As measured, GaP0.6As0.4 (alloy, F-43m) has a smallest direct gap of 2.16 eV (polycrystal, 1e+17 carriers per cm³, 300 K, electroreflectance). When ordered GaP0.6As0.4 (space group Cm, No. 8) (at 3 GPa) is calculated with LDA, the computed lowest direct band-gap energy E_dir is 1.406 eV.

When ordered Hf0.5Zr0.5O2 (space group I-4m2, No. 119) (+1.5% (001) biaxial strain) is calculated with DD-r²SCANH, the computed lowest direct band-gap energy E_dir is 6.781 eV.

We ran PBEsol+D3(BJ) on CsSrTlCl6 (space group P312, No. 149) and found that its computed lowest direct band-gap energy E_dir is 2.672 eV.

When K2RbScI6 (space group R3, No. 146) (lattice parameters set to K2RbYI6 values) is calculated with r²SCAN0, the computed lowest direct band-gap energy E_dir is 4.829 eV.

When Cu2GaScTe4 (space group I-4, No. 82) (lattice parameters set to Cu2GaAlTe4 values) is calculated with HSE06, the computed lowest direct band-gap energy E_dir is 1.844 eV.

When BiSb3SeTe5 (space group Cm, No. 8) is calculated with HISS, the computed lowest direct band-gap energy E_dir is 0.518 eV.

We ran HSEsol on SrPdH4 (space group Immm, No. 71) and found that its computed lowest direct band-gap energy E_dir is 3.174 eV, its hole eff. mass (directional harmonic avg.) is 0.583 m_e, its arithmetic mean of the Voigt and Reuss shear moduli is 18.33 GPa, its Hill-averaged Young's modulus is 47.78 GPa, its ν (Hill average) is 0.303 and its polycrystalline P-wave velocity is 3.762 km s⁻¹.

We ran QSGW on SiSe2 (space group Ibam) and found that its computed lowest direct band-gap energy E_dir is 4.372 eV.

Experiment gives unstrained MgTe (F-43m) a band gap of 3.6 eV. We ran HSE06 on zinc-blende MgTe (lattice parameters set to MnTe values) and found that its computed lowest direct band-gap energy E_dir is 3.372 eV.

We ran HSE06 on Pb7S2Se3Te2 (space group R3m, No. 160) and found that its computed lowest direct band-gap energy E_dir is 1.619 eV and its hole eff. mass (directional harmonic avg.) is 0.911 m_e.

We ran HSE06 on YVSe4 (space group I41/a) and found that its computed lowest direct band-gap energy E_dir is 0.924 eV.

When Sc2In2Ga3N7 (space group R3m, No. 160) (lattice parameters set to Sc2In2Al3N7 values) is calculated with r2SCAN, the computed lowest direct band-gap energy E_dir is 1.516 eV.

When MgCdZn2TeSe3 (space group Cm, No. 8) (under +1.5% shear between [010] and [001]) is calculated with PBEsol+D3(BJ), the computed lowest direct band-gap energy E_dir is 1.073 eV.

We ran rev-vdW-DF2 on LaPtI (space group P-3m1, No. 164) (+1.5% (0001) biaxial strain) and found that its computed lowest direct band-gap energy E_dir is 1.142 eV.

We ran HSE06 on Cs2PtCl2Br2 (space group Pmm2) and found that its computed lowest direct band-gap energy E_dir is 3.380 eV, its arithmetic mean of the Voigt and Reuss shear moduli is 5.32 GPa, its Hill-averaged Young's modulus is 13.35 GPa, its ν (Hill average) is 0.254, its polycrystalline P-wave velocity is 2.011 km s⁻¹ and its transverse sound velocity v_t of the polycrystalline aggregate is 1.154 km s⁻¹.

We ran RS-DDH on RbCsS (space group P4/nmm) and found that its computed lowest direct band-gap energy E_dir is 3.575 eV.

When AlBN2 (space group Pmn21, No. 31) (at 8 GPa) is calculated with WC, the computed lowest direct band-gap energy E_dir is 4.613 eV.

When AgCd2TlSe4 (space group I-42m, No. 121) is calculated with sX-LDA, the computed lowest direct band-gap energy E_dir is 0.668 eV.

We ran MS1 on Ca3NF3 (space group P21/m, No. 11) and found that its computed lowest direct band-gap energy E_dir is 2.668 eV.

We ran SCAN on MgZnSSe (space group R3m, No. 160) ((10-10) plane strained biaxially by -2.4%, remaining dimensions unchanged) and found that its computed lowest direct band-gap energy E_dir is 2.602 eV.

When YSc2AlN4 (space group Cmmm, No. 65) (+1.2% (010) biaxial strain) is calculated with LDA (VWN), the computed lowest direct band-gap energy E_dir is 0.151 eV.

We ran r2SCAN on BiRhCl6 (space group C2, No. 5) (lattice parameters set to BiRhBr6 values) and found that its computed lowest direct band-gap energy E_dir is 1.826 eV.

When Zn5Tl2S8 (space group I-4m2) (on the lattice of Zn5In2S8) is calculated with r2SCAN, the computed lowest direct band-gap energy E_dir is 1.119 eV.

We ran r²SCAN+D3(BJ)-ATM on InGa2Al3As6 (space group P3m1, No. 156) (+1.5% (0001) biaxial strain) and found that its computed lowest direct band-gap energy E_dir is 0.859 eV.